Simulation summary

FeSeO3F (space group P21/c), S substituting for O (site 1 of 3), 1 in 24
functional: LDA+U
remark: not the ground state
theoretical largest E_g near the Fermi energy: 0.997 eV
theoretical gap between the highest occupied and lowest unoccupied levels: 0.997 eV

Ba3SrNb2O9 (space group No. 164), cesium replacing barium (12-fold site), 1 in 9
functional: DSH
theoretical largest E_g near the Fermi energy: 4.178 eV
total spin magnetic moment of the cell: 1 μ_B
maximum local spin moment: 0.205 μ_B

zinc telluride (space group No. 181), molybdenum replacing zinc, 1 in 12
functional: DD-PBE0
theoretical largest E_g near the Fermi energy: 0.761 eV
theoretical gap between the highest occupied and lowest unoccupied levels: 0.761 eV
total spin magnetic moment of the cell: 2 μ_B
maximum local spin moment: 1.708 μ_B
measured: undoped ZnTe (F-43m): band gap 2.26 eV

Rb2CaThSe4 (space group No. 10), neutral thorium-site vacancy, 32-atom cell
functional: DD-r2SCANH
theoretical largest E_g near the Fermi energy: 1.778 eV
total spin magnetic moment of the cell: 4 μ_B
maximum local spin moment: 0.518 μ_B